monoclinic BaMg2SbAs (C2/m, no. 12)
functional: GGA-PBEsol
polycrystalline transverse sound velocity: 2.602 km s⁻¹
elastic Debye temperature θD: 279.2 K
harmonic mean of the directional hole effective masses: 0.247 m0

fluorite-type AuIn2, (001) plane strained biaxially by -2%
functional: r2SCAN meta-GGA
electrical resistivity at 300 K: 7.1 μΩ cm
expt.: unstrained AuIn2 (Fm-3m): resistivity = 6.3 μΩ cm (273 K)

beta1-Ni3Si, -2.4% axial strain in the [110] direction
functional: GGA-PBEsol
atomic volume: 10.2 Å³ per atom

TaC (P-6m2), on the lattice of WC
functional: GGA-PBE
computed band gap Eg: 0.00 eV

trigonal ZrWC (P3m1, no. 156)
functional: GGA-PBEsol
elastic modulus C13: 136.5 GPa
elastic modulus C33: 423.4 GPa
elastic modulus C44: 56.14 GPa
unscreened plasma energy averaged over polarisation directions: 1.755 eV
in-plane Drude plasma frequency: 1.761 eV
ħω_p,c: 1.742 eV

hexagonal Ta2AsP (P-6m2, no. 187)
functional: GGA-PBEsol
computed band gap Eg: 0.00 eV

ZrW2 (Fd-3m)
functional: r2SCAN meta-GGA
electrical resistivity at 300 K: 11.5 μΩ cm

tetragonal Ta2Be (I4/mcm, no. 140)
functional: GGA-PBEsol
E_f: -0.15 eV atom⁻¹

AlNbC2 (P3m1)
functional: GGA-PBEsol
B0: 191 GPa

trigonal BaMg2Sb2 (P-3m1, no. 164), under 1.5 GPa
functional: GGA-PBEsol
minimum optical phonon frequency ω_min at the Γ point (imaginary modes negative): 72.69 cm^-1
directionally averaged lattice thermal conductivity κL at 300 K: 7.627 W/(m K)
κph(300 K) perpendicular to the c axis: 7.756 W/(m K)
c-axis lattice thermal conductivity at 300 K: 7.370 W/(m K)
direction-averaged lattice contribution to the thermal conductivity at 300 K with every element isotopically pure: 7.784 W/(m K)

tetragonal Al2PSb (P-4m2, no. 115), -1.2% axial strain in the [110] direction
functional: GGA-PBEsol
minimum optical phonon frequency ω_min at the Γ point (imaginary modes negative): 88.98 cm^-1
directionally averaged lattice thermal conductivity κL at 300 K: 31.72 W/(m K)
κph(300 K) perpendicular to the c axis: 35.31 W/(m K)
c-axis lattice thermal conductivity at 300 K: 24.54 W/(m K)
direction-averaged lattice contribution to the thermal conductivity at 300 K with every element isotopically pure: 32.44 W/(m K)

TiCoCu2 (P4mm)
functional: GGA-PBE
average Fermi velocity: 2.709 10⁵ m/s

cubic C (Fd-3m, no. 227)
functional: GFN1-xTB (tight binding)
B0: 530 GPa
expt.: bulk modulus = 442 GPa (diamond, ultrasonic measurement)

zinc-blende BP (F-43m), +0.75% biaxial strain in the (110) plane
functional: PET-OMAD-S (machine-learned potential)
atomic volume: 11.7 Å³ per atom
expt.: unstrained BP (F-43m): volume = 11.68 Å³/atom (diffraction)

trigonal La2O2Se (P-3m1, no. 164)
functional: GGA-PBEsol
atomic volume: 20.1 Å³ per atom
expt.: volume = 20.44 Å³/atom (diffraction)

rock-salt ScSb (Fm-3m, no. 225), (110) plane strained biaxially by -0.5%
functional: MACE-MPA-0 (machine-learned potential)
remark: without LO-TO splitting
top zone-centre optical mode: 202 cm^-1

cubic La3ScN (Pm-3m, no. 221)
functional: RPBE
atomic volume: 28.7 Å³ per atom

trigonal ScAlN2 (P3m1, no. 156)
functional: PET-OMat-S (machine-learned potential)
E_f: -1.49 eV atom⁻¹

hexagonal TaB2, (11-20) plane strained biaxially by -1%
functional: GGA-PBE
atomic volume: 9.0 Å³ per atom
expt.: unstrained TaB2 (P6/mmm): volume = 8.93 Å³/atom (diffraction)

monoclinic GaAl2P2Sb (Cm, no. 8)
functional: GGA-PBEsol
crystal density: 3.712 g/cm3
average distance from each atom to its closest neighbor: 2.409 Å
a-axis length: 13.32 Å
cell parameter along the b axis: 4.017 Å
cell parameter along the c axis: 5.680 Å
interaxial angle β in the conventional cell: 115.2 deg

6H-SiC (P63mc, no. 186), under uniaxial strain of +1.6% in the [0001] direction, other dimensions fixed
functional: PBE0@PBE
computed Eg^dir: 4.772 eV
expt.: unstrained SiC (3C, F-43m): smallest direct gap = 6.0 eV (298 K)

cubic CdCo2Ge (Fm-3m, no. 225)
functional: LDA (VWN)
D(E) averaged from about 0.2 eV below to about 0.2 eV above EF: 0.905 states/eV per atom
average Fermi velocity: 2.429 10⁵ m/s
spin polarisation near the Fermi level: 13.30 %
largest local magnetic moment (spin contribution): 0.124 μB

MnP-type PtSi
functional: GGA-PBEsol
D(E) averaged from about 0.2 eV below to about 0.2 eV above EF: 0.223 states/eV per atom
G_VRH: 78.05 GPa
aggregate Young's modulus Y (VRH): 206.9 GPa
Voigt-Reuss-Hill Poisson ratio ν_VRH: 0.325
isotropic aggregate VP: 4.922 km s⁻¹
polycrystalline transverse sound velocity: 2.505 km s⁻¹

antifluorite Rb2S (Fm-3m), +2.25% uniaxial strain along [001], other dimensions held
functional: HSE06@PBE
computed Eg^dir: 3.201 eV